We ran MACE-MPA-0 (machine-learned potential) on CaCuTe2 (space group P4/mmm) and found that its VRH shear modulus G is 12.50 GPa, its Hill Young's modulus EH is 34.10 GPa, its elastic constant C11 is 65.86 GPa, its elastic constant C12 is 42.10 GPa, its elastic constant C13 is 21.45 GPa and its elastic constant C33 is 74.76 GPa. We ran mBJ on AuTePSe (space group R3m) (remark: doubtful: the gap is so narrow that the bands may be crossed or inverted) and found that its calculated direct gap Eg,dir is 0.262 eV. When IrCuAl2 (space group Cmme) (at 6 GPa) is calculated with HSE06, the calculated band gap is 0.00 eV. When chalcopyrite copper gallium diselenide (+1.2% shear strain between [110] and [001]) is calculated with PET-OMAD-S (machine-learned potential), the E(ε) − E(0) is 0.404 meV per atom and the τ is 0.480 GPa. We ran HSE06+D3 on carbon disulfide (space group Cmce) (at 2 GPa) and found that its lattice parameter a is 5.956 Å, its b is 5.166 Å, its lattice parameter c is 8.926 Å, its ρ_calc is 1.841 g/cm³, its avg. NN distance rNN is 1.540 Å and its shortest bond length from C to its first coordination sphere is 1.540 Å. Experimentally, CS2 (Cmce) has a = 6.344, b = 5.524, c = 8.997 Å (single crystal, 143 K, single-crystal X-ray diffraction, on the paper's own axes). Experimentally, CS2 (Cmce) at ambient pressure has a density of 1.554 g/cm³. We ran HSE06 on Fe4Pt4Ni (space group I4/mmm) (at 8 GPa) and found that its net magnetic moment μ is 1.73 μ_B/atom. When C4O2Se4 (space group P21/c) is calculated with HSE06+D3, the calculated direct gap Eg,dir is 3.513 eV and the mh* (harmonic average over directions) is 3.752 m₀. When MgBH5 (space group C2/c) is calculated with SevenNet-l3i5 (machine-learned potential), the lowest optical phonon frequency at Γ (imaginary shown as negative) is -91.24 1/cm. When Ba2MgF6 (space group I4/mmm) (+1.5% shear strain between [001] and [100]) is calculated with HSE06, the calculated direct gap Eg,dir is 9.118 eV, the E(ε) − E(0) is 0.370 meV per atom and the τ is 0.511 GPa. When TaMo3Se6Te2 (space group Cm) is calculated with rVV10, the average DOS within approximately ±0.4 eV of the Fermi level is 0.415 states/eV per atom. We ran r²SCAN on Cd3Be2S5 (space group Imm2) and found that its enthalpy of formation is -0.90 eV atom⁻¹. When Sr4Sn3O10 (space group I4/mmm) is calculated with r²SCAN, the lattice parameter a is 4.069 Å, the lattice parameter c is 28.84 Å, the ρ_calc is 6.027 g/cm³, the avg. NN distance rNN is 2.178 Å, the shortest bond length from O to its first coordination sphere is 2.035 Å and the longest O bond length in the first coordination shell is 2.049 Å. When NiPdGe2 (space group P2_1/m) is calculated with HISS+SOC, the calculated band gap is 0.00 eV. When bismuth ferrite (space group R3m) is calculated with HSE06, the net magnetic moment μ is 1.00 μ_B/atom. Measurements on BiFeO3 (perovskite) find a saturation moment per atom of 0.01 μB (in a saturating field, 5 K, weak ferromagnetism of canted antiferromagnet, epitaxial film, SQUID magnetometry). We ran vdW-DF-cx on Pt3Ge (space group I4/mcm) (at 6 GPa) (remark: doubtful: the average over energy may be far from the value at the Fermi level itself, and can even change the other way) and found that its average DOS within approximately ±0.2 eV of the Fermi level is 0.253 states/eV per atom. We ran r²SCAN on Mn3NP (space group Cmcm) (remark: doubtful) and found that its enthalpy of formation is -0.47 eV atom⁻¹. When ScCd2TaO6 (space group P4/mmm) is calculated with r²SCAN, the calculated band gap is 0.25 eV. We ran MS1 on ZrNbC2 (space group P-3m1) and found that its enthalpy of formation is -0.71 eV atom⁻¹. We ran GGA-PBEsol on CrZn (space group P4/mmm) (remark: not the ground state; doubtful) and found that its average DOS within approximately ±0.2 eV of the Fermi level is 0.740 states/eV per atom and its Fermi-surface average of vF is 3.476 10⁵ m/s. We ran r²SCAN on In4Al2NAs5 (space group Pm) (on the lattice of In4Al2NP5) and found that its calculated band gap is 0.00 eV. When TiPtGeSi (space group Pmn2_1) is calculated with HSE06 (remark: doubtful: it includes the strain energy of another functional's geometry), the enthalpy of formation is -0.52 eV atom⁻¹. When Pt2AuAl (space group P4/mmm) is calculated with EAM (force field) (remark: doubtful: it relaxed to a cell whose proportions differ from the given one's by over 8%), the elastic constant C44 is 56.36 GPa, the νH is 0.399, the polycrystalline longitudinal sound velocity is 4.028 km s⁻¹, the transverse sound velocity vt of the polycrystalline aggregate is 1.649 km s⁻¹ and the θD from the mean sound velocity is 222.5 K. We ran r²SCAN on Pb2CdSnTe4 (space group Cccm) (+1.6% uniaxial strain along [100], other dimensions held) and found that its calculated band gap is 0.00 eV. When AuCl3 (space group P21/c) is calculated with r²SCAN+D3(BJ) (remark: doubtful: two programs disagree under rev-vdW-DF2), the b is 10.95 Å. In the lab, AuCl3 (P21/c) shows a = 6.57, b = 11.04, c = 6.44 Å (X-ray cell quoted from Acta Cryst. 11, on the paper's own axes).